First-principles data

- GeVTe₃ (R3̄, rhombohedral), on the lattice of GeCrTe3: r2SCAN+rVV10 net moment 0.4 μB/atom
- ZrTi3N4 (I4/mmm): r2SCAN lattice constant a 4.349 Å, lattice constant c 8.644 Å, density 5.908 g/cm³, mean distance to the nearest neighbour 2.142 Å
- ordered In₀.₆Al₀.₄P (I4̄m2, tetragonal): MACE-MPA-0 (machine-learned potential) volume 24 Å³/atom
- Zr₂CN (Pmma, orthorhombic): HSE06 calculated band gap 0.0 eV
- Rb₃SeO₄H (P4̄3m, cubic): PBEsol elastic constant C44 13.96 GPa, Poisson's ratio (Hill average) 0.271, longitudinal speed of sound in a polycrystal 3.421 km/s, transverse speed of sound in a polycrystal 1.918 km/s, elastic Debye temperature 228.1 K
- MgAgPdZn (F4̄3m, cubic): WC volume 15 Å³/atom
- tetragonal AIS: HSE06 calculated smallest direct gap 1.550 eV; vs expt.: band gap = 1.87 eV (chalcopyrite, 300 K)
- Cs2CaCdBi2 (P-4m2): PET-OMAD-S (machine-learned potential) (remark: without LO-TO splitting) top optical phonon 180 cm-1
- Rb₂NaLiS₂ (P4̄m2, tetragonal): PBEsol lowest optical phonon at the zone centre (negative if imaginary) 64.92 cm⁻¹, mean electronic relative permittivity 3.755, long-wavelength refractive index (mean over directions) 1.938, birefringence (extraordinary less ordinary index) -0.012
- Na₂Ga₂OSe₃ (C2, monoclinic): r2SCAN+D4 energy of formation -1.2 eV/atom
- Fe₂CoNiPd₄P₄ (I4̄2m, tetragonal), +2.25% shear strain between [100] and [001]: r2SCAN mean distance to the nearest neighbour 2.224 Å, shortest distance from Co to its first shell of neighbours 2.164 Å, longest distance from Co to its first shell of neighbours 2.169 Å
- In₃AlP₂Sb₂ (P3m1, trigonal): HSE06 (remark: without LO-TO splitting) top optical phonon 414 cm-1
- cubic antiperovskite Sr₃PbO: r2SCAN (remark: without LO-TO splitting) top optical phonon 244 cm-1
- orthorhombic chromium monoboride: PBEsol volume 8 Å³/atom; vs expt.: volume = 8.55 Å³/atom (diffraction)
- Si₆C₃Sn₂Ge (Fmm2, orthorhombic): HSE06 calculated band gap 0.4 eV
- K₂NaTa₃O₉ (P3̄m1, trigonal): HSE06 lattice constant a 5.617 Å, lattice constant c 6.875 Å, density 6.966 g/cm³, mean distance to the nearest neighbour 2.148 Å
- CoPb2I6 (C2/m): r2SCAN+rVV10 lattice constant a 16.20 Å, lattice constant b 4.319 Å, lattice constant c 10.40 Å, density 5.808 g/cm³, mean distance to the nearest neighbour 2.992 Å, β of the conventional cell 104.2 °
- LiAgAl2S4 (I-4): r2SCAN lowest optical phonon at the zone centre (negative if imaginary) 68.53 cm⁻¹, mean electronic relative permittivity 4.632, long-wavelength refractive index (mean over directions) 2.152, birefringence (extraordinary less ordinary index) -0.027
- NaSbSe₃ (C2/m, monoclinic): PET-OMat-S (machine-learned potential) lowest optical phonon at the zone centre (negative if imaginary) 10.34 cm⁻¹
- ZrS2 (Pbca): r2SCAN lowest optical phonon at the zone centre (negative if imaginary) 64.98 cm⁻¹
- Ga₇As₆P (I4̄m2, tetragonal): r2SCAN density 5.135 g/cm³, mean distance to the nearest neighbour 2.436 Å, lattice constant a 3.988 Å, lattice constant c 39.39 Å, mean distance from the P site to its 4 nearest neighbours 2.394 Å
- delafossite silver aluminum oxide (R3̄m, rhombohedral), +0.8% biaxial strain in the (10-10) plane: HSE06 volume 11 Å³/atom; vs expt.: unstrained AgAlO2 (P63/mmc): volume = 11.09 Å³/atom (diffraction)
- BaHfP2 (R-3m): SCAN density of states within about 0.2 eV of the Fermi level 0.130 states/eV per atom
- tetragonal PbTiO3 (P4mm): r2SCAN volume 13 Å³/atom; vs expt.: volume = 12.66 Å³/atom (90 K, diffraction)
- MoRh₂Al (P4/mmm, tetragonal): r2SCAN+rVV10 volume 14 Å³/atom
- Cs₃TeO₄F (P4̄3m, cubic): PBEsol (remark: doubtful) hole mass (harmonic mean over directions) 2.445 m_e
- Ge₉C (R3m, rhombohedral), on the lattice of Si9C: r2SCAN mean distance to the nearest neighbour 2.227 Å, mean distance from the Ge site to its first shell of neighbours 2.296 Å
- Cs₄Cd₂Se₃S (Cm, monoclinic): r2SCAN calculated band gap 2.5 eV
- Li2CdI4 (I-42m): PBEsol bulk modulus 10 GPa
- barium metagermanate (R3̄, rhombohedral), +1% biaxial strain in the (11-20) plane: HISS calculated smallest direct gap 6.178 eV
- MgGa (Pm3̄m, cubic): MS-PBEl volume 19 Å³/atom; vs expt.: MgGa (I41/a): volume = 19.16 Å³/atom (diffraction)
- LuAl2Si2 (P-3m1), -0.8% biaxial strain in the (0001) plane: PBEsol lowest optical phonon at the zone centre (negative if imaginary) 159.3 cm⁻¹